Simulation summary

According to DFT-HSE06, La3U2O10 (space group C2/m) has a calculated band gap E_g of 2.5 eV.

According to r2SCAN+rVV10, triclinic Ca-In compound Ca₈In₃ (space group P-1) (remark: the magnetic order is undecided) has a net spin moment of 0.1 Bohr magnetons per atom.

At the DD-r2SCANH with spin-orbit coupling level, rhombohedral Sr₆CaHf(BO₃)₆ (space group R-3) shows a calculated band gap E_g of 8.3 eV.

According to DFT-HSE06, tetragonal Cd₂OTe (space group I-42d) has a calculated band gap E_g of 0.5 eV.

At the a fit to the RPA's screening (on r2SCAN's bands) level, Sr3ZnNb2O9 (space group P-3m1) shows a range-separation parameter μ of 1.42 Å⁻¹.

At the r2SCAN+rVV10 level, orthorhombic Ca-Ni-Zn compound CaNi₄Zn (space group Cmmm) shows a formation energy per atom of -0.2 eV per atom.

At the r2SCAN+rVV10 level, tetragonal barium tantalum sulfide Ba₂TaS₄ (space group I4/mmm) shows a net spin moment of 0.0 Bohr magnetons per atom.

According to DFT-r2SCAN, a neutral O vacancy defect in orthorhombic K₂Na₂NbW₃O₁₂ (space group Pmm2) has a net magnetic moment of the vacancy supercell relative to the pristine supercell of 1.15 Bohr magnetons.

According to r2SCAN+rVV10, layered perovskite Sr₂IrO₄ (remark: the magnetic order is undecided) has a highest magnetic moment on any atom of 0.47 Bohr magnetons, a saturation magnetization of 0.12 T, a magnitude of the spin polarization at the Fermi level of 78 % and a magnetic energy difference ΔE = E_other − E_FM (lowest-energy other order) of 0.0 meV per magnetic atom. Experimentally, Sr2IrO4 (I41/acd) has an ordered moment of 0.36 μB (tetragonal layered perovskite, single crystal, for Ir, single-crystal neutron scattering) and a saturation moment per atom of 0.02 μB (weak ferromagnetic moment from spin canting, approximate).

At the DFT-r2SCAN level, rhombohedral NaNiAsO₄ (space group R-3) shows a calculated smallest direct band-gap energy E_g,dir of 2.98 eV.

According to an optimally tuned hybrid with spin-orbit coupling, stannite Cu2ZnSiS4 (space group I-42m) has a calculated band gap E_g of 2.8 eV. In the lab, Cu2ZnSiS4 (α, orthorhombic) shows a band gap of 3.04 eV.

At the DFT-r2SCAN level, orthorhombic thallium yttrium sulfide TlY₆S₄ (space group Cmcm) shows a net spin moment of 0.0 Bohr magnetons per atom.